Simulation summary

[r2SCAN+rVV10] boron monosulfide (Pnnm): energy of formation = -0.34 eV per atom
[vdW-DF3-opt2] SnTaS2 (P63/mmc): energy of formation = -0.95 eV per atom
[r2SCAN+rVV10] ScNiAs (F-43m): energy of formation = -1.09 eV per atom
[r2SCAN+D4] antimony sulfoiodide (C2/m): energy of formation = -0.34 eV per atom [expt.: SbSI (phase not stated): formation enthalpy = -25.4 kcal/mol (vapour pressure measurement)]
[hybrid DFT (HSE06)] MgGa2Ge2O8 (Cmce): energy of formation = -1.96 eV per atom
[DFT (PBEsol)] CaRuGe (P4/nmm): energy of formation = -0.55 eV per atom
[r2SCAN+rVV10] LiCrS2 (P-3m1): energy of formation = -1.31 eV per atom
[r2SCAN+rVV10] LaTcB2 (Amm2): energy of formation = -0.14 eV per atom
[DFT (r2SCAN)] Li2CoAs (P4/nmm): energy of formation = -0.37 eV per atom
[r2SCAN+D4] Y2UO6 (P-3m1): energy of formation = -3.77 eV per atom
[rev-vdW-DF2] CdPSeS2 (C2/m): energy of formation = -0.38 eV per atom
[DFT (r2SCAN)] Y2O3 (Pbcn): energy of formation = -3.81 eV per atom [expt.: Y2O3 (cubic, Ia-3): formation enthalpy = -455.4 kcal/mol (298 K)]
[r2SCAN+D3] NH4F (P63mc): energy of formation = -0.95 eV per atom [expt.: formation enthalpy = -464 kJ/mol (solid, 298 K)]
[DFT (r2SCAN)] AuPbBi (I4mm): energy of formation = 0.03 eV per atom
[r2SCAN+rVV10] layered perovskite Ca3Ti2O7: energy of formation = -3.46 eV per atom [expt.: formation enthalpy = -3950.5 kJ/mol (298 K)]
[DFT (r2SCAN)] NaAuS2 (C2/m): energy of formation = -0.60 eV per atom
[hybrid DFT (HSE06)] potassium bifluoride (Pnnm): energy of formation = -2.36 eV per atom [expt.: KHF2 (I4/mcm): formation enthalpy = -927.7 kJ/mol (298.15 K)]
[DFT (r2SCAN)] Sn(TeO3)2 (Pc): energy of formation = -1.30 eV per atom
[DFT (r2SCAN)] LiAu2Ga (Fm-3m): energy of formation = -0.42 eV per atom
[DFT (r2SCAN)] RhIn7 (P21/c), no spin: energy of formation = -0.19 eV per atom
[DFT (r2SCAN)] CsNbMoO6 (P41): energy of formation = -2.54 eV per atom
[DFT (r2SCAN)] ZrCuGeP (P4/nmm): energy of formation = -0.76 eV per atom
[DFT (PBE)] Li2RhAs (F-43m): energy of formation = -0.55 eV per atom
[DFT (r2SCAN)] BST50 (Pmm2): energy of formation = -3.42 eV per atom
[r2SCAN+rVV10] BaThTe4 (P21): energy of formation = -1.48 eV per atom
[DFT (r2SCAN)] BeP (C2/m): energy of formation = -0.29 eV per atom
[DFT (r2SCAN)] lithium hexafluorogermanate (P-31m): energy of formation = -2.95 eV per atom
[DFT (r2SCAN)] vasilite (Pd16S7): energy of formation = -0.16 eV per atom [expt.: formation enthalpy = -579 kJ/mol, or -0.261 eV per atom (give or take 0.016, at 298 K, by high-temperature mixing calorimetry)]
[r2SCAN+rVV10] Rb2GaBrF4 (P4/mmm): energy of formation = -2.78 eV per atom
[DFT (r2SCAN)] CsScI3 (P63/mmc): energy of formation = -1.54 eV per atom
[DFT (r2SCAN)] Hf6RuBi2 (P-62m): energy of formation = -0.31 eV per atom
[r2SCAN+D4] hafnium nitride chloride (Pmmn): energy of formation = -2.16 eV per atom